DFT results

Task: estimate the r²SCAN+U result for MnP4O11 in P21/c.
Answer: formation energy -2.35 eV/atom

Task: estimate the r²SCAN+rVV10 result for PdTeSe in P3m1.
Answer: bulk modulus 67 GPa

Task: estimate the r2SCAN result for the (1-11) surface of Li2Mg2Ag5 in P-1.
Answer: surface energy 0.88 J/m2

Task: estimate the G₀W₀@r²SCAN (with r²SCAN's spin-orbit coupling added) result for Ba2YAg5S6 in C2/m, No. 12.
Answer: calculated least direct gap by G0W0 with spin-orbit coupling 2.56 eV and calculated excess of the least direct gap over the band gap by G0W0 with spin-orbit coupling 0.20 eV

Task: estimate the r2SCAN result for Pd4Ge in P-1, No. 2.
Answer: volume 14.9 Å³/atom

Task: estimate the the study of a defect (r²SCAN, against HSE06's band edges) result for interstitial arsenic in ferroelectric orthorhombic HfO2.
Answer: defect's formation energy in mid-gap, under the growth that favours it 7.03 eV and interstitial's formation energy in mid-gap, from its element 7.03 eV

Task: estimate the r2SCAN result for the (100) surface of Ba5Ag2Au2 in Cmce.
Answer: work function 2.72 eV

Q: What does r²SCAN+rVV10 give for SmAg3Se3 in R-3, No. 148?
A: The density is 7.15 g/cm³ and the energy above competing phases is 30 meV/atom.

Task: estimate the r2SCAN result for the (0001) surface of CsAg in R-3m, No. 166.
Answer: adsorption energy of H2O by r2SCAN -0.33 eV, adsorption energy of NH3 by r2SCAN -0.25 eV and adsorption energy of H2O less that of NH3 by r2SCAN -0.076 eV

Task: estimate the r²SCAN+rVV10 result for Ca3EuO4 in R-3m, No. 166 (remark: the magnetic order is undecided).
Answer: net magnetic moment 0.88 μB/atom

Task: estimate the r2SCAN result for AgGa in Pnma, No. 62.
Answer: volume 17.5 Å³/atom
As measured, AgGa (Pm-3m) has a volume of 15.94 Å³/atom (diffraction).

Task: estimate the HSE06 result for Cd2Ge2Sb3P in C2, No. 5.
Answer: calculated band gap 0.44 eV

Task: estimate the HSE06+D3 result for Rb2GeS3 in C2/m.
Answer: volume 29.0 Å³/atom
When Rb2GeS3 (C2/m) is measured, the volume is 30.40 Å³/atom (296 K, diffraction).

Task: estimate the r²SCAN+rVV10 result for the (112) surface of ThFe2SiC in Cmcm, No. 63 (non-spin-polarized).
Answer: surface energy 2.07 J/m2

Q: What does RPBE give for the (11-22) surface of Pd6S in P-31c, No. 163?
A: The work function is 4.74 eV.

Task: estimate the r2SCAN result for the (110) surface of MoIr3 in Pm-3m, No. 221.
Answer: work function 4.70 eV

Task: estimate the HSE06 result for CsSmSiS4 in P2_12_12_1, No. 19.
Answer: density 3.70 g/cm³ and energy above competing phases -50 meV/atom
Experiment gives CsSmSiS4 (orthorhombic) a density of 3.814 g/cm³ (single crystal, X-ray density).

Q: What does r2SCAN give for Sr4SnO6 in R-3c, No. 167?
A: The density is 5.51 g/cm³, the energy above competing phases is 24 meV/atom and the cohesive energy is 5.22 eV/atom.

Task: estimate the r2SCAN result for NdPt2Si2 in P4/nmm, No. 129.
Answer: bulk modulus 161 GPa

Q: What does r²SCAN+rVV10 give for Pr3SeS2 in P-3m1, No. 164?
A: The formation energy is -2.27 eV/atom.

Q: What does r2SCAN give for TlHg4Se5 in R3m, No. 160?
A: The shear modulus is 8 GPa and the Young's modulus is 22 GPa.

Q: What does r2SCAN give for Li2Mg6Cu in P-3m1, No. 164?
A: The shear modulus is 28 GPa and the Young's modulus is 68 GPa.

Q: What does GLLB-SC give for Cs2GeTe4 in Pnma?
A: The calculated excess of the least direct gap over the band gap in GLLB-SC is 0.02 eV.

Q: What does r2SCAN give for Mg16Nb31SbO96 in P1, No. 1?
A: The formation energy is -2.96 eV/atom.